Calculated properties

When AlGaP2 [P-4m2] (4 + 4 superlattice) is calculated with PBEsol, the density is 3.248 g/cm³, the mean distance to the nearest neighbour is 2.361 Å, the lattice constant a is 3.859 Å, the lattice constant c is 21.79 Å, the mean distance from Al to its 4 nearest neighbours is 2.366 Å and the mean distance from Ga to its 4 nearest neighbours is 2.358 Å.
When chalcopyrite AgAlSe2 is calculated with PBE0+D3(BJ)-ATM, the computed band gap is 2.8 eV. As measured, it has a band gap of 2.55 eV (chalcopyrite).
We ran r2SCAN on Cs2V2I3Br3 [P-3m1] (2 + 2 superlattice) (remark: not the ground state) and found that its mean electron effective mass is 1.52 electron masses.
When Ga2NP [R3m] is calculated with PBEsol (remark: doubtful: it includes the strain energy of another functional's geometry), the formation energy is -0.2 eV per atom.
We ran PBEsol+SOC on ordered In0.5Al0.5P [#26] and found that its computed band gap is 1.4 eV. Experimentally, In0.5Al0.5P (alloy, F-43m) has a smallest direct gap of 2.61 eV (film, 6e+17 carriers per cm³, p-type cladding layer in laser structure, photoreflectance).
When NaNbO3 [#38] is calculated with r2SCAN, the volume is 12 Å³ per atom. In experiments on NaNbO3 (Pbcm), the volume is 11.88 Å³/atom (diffraction).
When Ti4CoNiCu2 [P4mm] (1 + 1 superlattice) is calculated with PET-OMat-S (machine-learned potential), the elastic Debye temperature is 422.7 K.
When MoN [#194] is calculated with r2SCAN, the volume is 10 Å³ per atom. Experimentally, MoN (P63mc) has a volume of 10.01 Å³/atom (diffraction).
When In2Al2SbAs2P [Pmm2] (1 + 1 superlattice) is calculated with PBE, the density is 4.489 g/cm³, the mean distance to the nearest neighbour is 2.534 Å, the lattice constant a is 4.250 Å, the lattice constant b is 8.503 Å, the lattice constant c is 6.000 Å and the mean distance from Sb to its 4 nearest neighbours is 2.727 Å.
We ran PET-MAD-S 1.6 (machine-learned potential) on CuAuAgIn [#123] ((2+2) SL) and found that its formation energy is 0.0 eV per atom.
We ran LDA on MnFeCoNi2 [Pc] (2 + 2 superlattice) and found that its net magnetic moment is 1.6 μB per atom.
When SnPbSeTe [#123] is calculated with r2SCAN, the formation energy is -0.4 eV per atom.
We ran PET-OMat-S (machine-learned potential) on Pb2MnSe2Te [P3m1] and found that its volume is 28 Å³ per atom.
We ran PBE on CaLaPbSn5 [Pmm2] (3 + 3 superlattice) and found that its density of states within about 0.4 eV of the Fermi level is 0.518 states/eV per atom.
We ran PBEsol on HfGeSi2O8 [#25] ((2+2) SL) and found that its mean electron effective mass is 0.40 electron masses.
We ran rev-vdW-DF2 on Zn4TeSSe2 [#156] ((2+2) SL) and found that its hole mass (harmonic mean over directions) is 0.237 m_e.
When a free-standing 2D crystal of InGaSeTe (180°-twisted bilayer, Te-on-In stacking) is calculated with r2SCAN+D3(BJ) (remark: doubtful), the electron affinity is 4.5 eV.
When HfZrSn2S4Se4 [#156] ((1+1) SL) is calculated with GLLB-SC, the mean electron effective mass is 0.49 electron masses.
We ran PBEsol on tausonite (SrTiO3) and found that its computed band gap is 1.9 eV. In the lab, it shows a band gap of 3.2 eV (298 K).
When NbWS2Se2 [Pm] (1 + 1 superlattice) is calculated with PBE+D3(BJ), the mean distance from W to its 6 nearest neighbours is 2.484 Å and the mean distance from Nb to its 6 nearest neighbours is 2.514 Å.
We ran PBE+D3(BJ) on a free-standing 2D crystal of Bi2S3 (parallel bilayer, S-on-S stacking) and found that its binding energy of the two layers is 0.199 J/m².
We ran PET-OMat-S+D3(BJ) (machine-learned potential) on zinc-blende GaP [#216] and found that its Vickers hardness (empirical estimate) is 7.732 GPa, its longitudinal speed of sound in a polycrystal is 6.024 km/s, its transverse speed of sound in a polycrystal is 3.515 km/s and its elastic Debye temperature is 426.4 K. In the lab, it shows a nanoindentation hardness of 11 GPa (Berkovich tip), a longitudinal speed of sound of 6.33 km/s, a transverse speed of sound of 3.75 km/s and a Debye temperature of 445 K (cubic, 300 K).
When KNbO3 [P4mm] is calculated with PBEsol (remark: doubtful: it includes the strain energy of another functional's geometry), the formation energy is -2.7 eV per atom. Measurements on KNbO3 (orthorhombic perovskite, Amm2) find a formation enthalpy of -1336 kJ/mol (powder, 298 K, oxide melt solution calorimetry with thermochemical cycle).
When TiZrSi [#63] is calculated with PBEsol, the formation energy is -0.7 eV per atom.
We ran PBE on SrCaCo2O4 [#123] ((2+2) SL) and found that its density of states within about 0.4 eV of the Fermi level is 0.669 states/eV per atom, its spin polarisation near the Fermi level is -73.46 % and its largest spin moment on one atom is 1.847 μB.
When As2FeGaO6 [R3m] is calculated with PBE (remark: not the ground state), the formation energy is -1.3 eV per atom.
When vacancy-ordered double perovskite Cs2SnCl6 is calculated with PBE, the formation energy is -1.7 eV per atom.
We ran LDA on MoNiCuAl [#47] (remark: doubtful: it includes the strain energy of another functional's geometry) and found that its formation energy is 0.0 eV per atom.
We ran rev-vdW-DF2 on a free-standing 2D crystal of PtTe (parallel-stacked bilayer, Te on top of Pt) and found that its work function is 4.8 eV.
When CrB-type NiB is calculated with PBE, the computed band gap is 0.0 eV. In experiments on it, the band gap is 0 eV (metallic, no gap).
When ordered Ta0.5Nb0.5W2 [#65] ((1+1) SL) is calculated with PW91 (remark: doubtful: it includes the strain energy of another functional's geometry), the formation energy is -0.1 eV per atom.
When a free-standing 2D crystal of Zn2AsBr (bilayer, one layer rotated by 180°, Br directly above Br) is calculated with r2SCAN+rVV10 (remark: doubtful), the electron affinity is 4.3 eV.